| Crystal | Symmetry | Method | Result | measured |
|---|---|---|---|---|
| Cs2HfF6 | P-3m1 | hybrid DFT (HSE06) | theoretical Eg^dir 9.37 eV | - |
| CuSe3Br | Pmna | BEEF-vdW | theoretical Eg^dir 1.27 eV | - |
| beta1-Ni3Si | - | vdW-DF3-opt2 | a-axis lattice constant 3.487 Å | a = 3.504 Å (Cu3Au type) |
| rhombohedral PrAlO3 | - | revTPSS | volume 10.8 Å³ per atom | volume = 10.78 Å³/atom (diffraction) |